DFT results

Compound; Space group; Case; Method; Remark; Result; experiment
aluminium antimonide; Cmcm; -; r²SCAN; doubtful: it relaxed to a cell whose proportions differ from the given one's by over 8%; volume 25.0 Å³ per atom; AlSb (F-43m): volume = 28.86 Å³/atom (diffraction)
AlNbO4; P2/c; -; PBEsol; -; theoretical smallest direct gap 3.420 eV; -
Nb4Mo2Si3Ge; Immm; -; HISS; -; density of states within about 0.4 eV of the Fermi level 0.441 states/eV per atom; -
SrBa2YTe4; P2/m; -; HSE06; -; theoretical band gap 0.00 eV; -
LaYAl2O6; P4/mmm; -; evGW@r2SCAN; -; theoretical smallest direct gap 6.001 eV; -
CaPb4Te2Se3; Cm; -; HSE06; -; theoretical band gap 1.46 eV; -
BaAg2GeSe3S; Cm; (010) biaxial strain, ε = +1.5%; PET-MAD-S 1.6 (machine-learned potential); -; "energy relative to the unstrained cell 2.357 meV/atom; mean in-plane stress, positive in tension 0.950 GPa"; -
Mg2Sc2S3Te2; P-3m1; keeping the Mg2Al2S3Te2 lattice; HSE12; -; theoretical band gap 2.32 eV; -